Computed values

HSE06 gives ZrTi2GeO8 in Cmm2 a volume of 11 Å^3/atom.

PBEsol predicts that InLaO₃ in P2₁/m, No. 11 has a volume of 16 Å^3/atom. In experiments on InLaO3 (Pnma), the volume is 13.97 Å³/atom (295 K, diffraction).